First-principles data

r2SCAN run on W4Cr3 (R-3m) finished: mean atomic volume = 14 A^3/atom
vdW-DF3-opt1 run on Pt2SnHfS8 (No. 10) finished: mean atomic volume = 20 A^3/atom
PBEsol run on AlCu6Ni (No. 123) finished: mean atomic volume = 11 A^3/atom
PBEsol run on Al2Sr4C (No. 141) finished: mean atomic volume = 30 A^3/atom
SevenNet-0 (machine-learned potential) run on scheelite-type MoCaO4 finished: mean atomic volume = 14 A^3/atom; vs experiment: volume 12.99 Å³/atom (298 K, diffraction)
PBEsol run on Sb2CuCS2 (No. 156) finished: mean atomic volume = 18 A^3/atom
GFN1-xTB (tight binding) run on Ru7Al (No. 10) finished: mean atomic volume = 14 A^3/atom
HSE06+D3 run on HgSe (No. 62) finished: mean atomic volume = 29 A^3/atom; vs experiment: HgSe (F-43m): volume 27.98 Å³/atom (diffraction)
r2SCAN run on Co2Cr (No. 63), +1% biaxial strain in the (001) plane finished: mean atomic volume = 10 A^3/atom
r2SCAN+D3(BJ) run on W2SSe3 (No. 156) finished: mean atomic volume = 20 A^3/atom
PET-OMat-S (machine-learned potential) run on Zn2Hg2MgTe5 (No. 22) finished: mean atomic volume = 33 A^3/atom
PBEsol run on Ni5Ti (No. 65) finished: mean atomic volume = 11 A^3/atom
PET-OMat-S (machine-learned potential) run on Ti2Zr2Si3 (No. 12) finished: mean atomic volume = 17 A^3/atom
r2SCAN+SOC run on Hf6CuTeSe (P-6) finished: mean atomic volume = 20 A^3/atom
vdW-DF3-opt2 run on SrCu2O2 (I41/amd) finished: mean atomic volume = 14 A^3/atom
PET-MAD-S 1.6 (machine-learned potential) run on Pb2SiGe2 (No. 8), -1% uniaxial strain along [100] finished: mean atomic volume = 29 A^3/atom